compound; space group; case; functional; result; observed
In3GaP3As; Pm; -; N12-SX; calculated lowest direct bandgap 1.440 eV; -
Li2H6PtO6; P-3, #147; biaxially strained by -2.25% in the (0001) plane; B1WC; calculated lowest direct bandgap 4.419 eV; -
calcium zinc oxysulfide; P63mc, #186; -; DD-PBE0+SOC; calculated lowest direct bandgap 4.458 eV; band gap = 4.27 eV (powder, diffuse reflectance)
cadmium selenide; R3m, #160; uniaxially strained by -1% along [1-100]; HSE; "calculated lowest direct bandgap 1.500 eV; strain energy 0.414 meV/atom; stress along the uniaxial loading direction (positive for tension) -0.453 GPa"; unstrained CdSe (wurtzite, P63mc): band gap = 1.75 eV (300 K)
AlGeP; P3m1, #156; keeping the AlSiP lattice; HSE; calculated lowest direct bandgap 2.019 eV; -
ordered NbOI0.5Br1.5; P1, #1; uniaxially strained by +3% along [010]; optB88-vdW; calculated lowest direct bandgap 0.629 eV; -
ordered Cd0.25Zn0.75Te; P-4m2, #115; +1.6% biaxial (001) strain at constant perpendicular cell length; LDA; calculated lowest direct bandgap 0.936 eV; -
tetragonal silver indium diselenide; -; -; r2SCANh; calculated lowest direct bandgap 0.922 eV; band gap = 1.2 eV
HgCa2O3; R-3m, #166; -; mBEEF; calculated lowest direct bandgap 3.228 eV; -
ordered Mg0.25Zn0.75Se0.25Te0.5S0.25; Pm, #6; -; HISS; "calculated lowest direct bandgap 1.670 eV; direction-averaged hole mass m_h (harmonic mean) 0.328 m0"; -
thallium indium ditelluride; I-4m2, #119; keeping the CsInTe2 lattice; GW (G0W0@HSE06); calculated lowest direct bandgap 1.359 eV; -
MoLuO4Cl; P-1, #2; -; B3LYP; calculated lowest direct bandgap 4.754 eV; -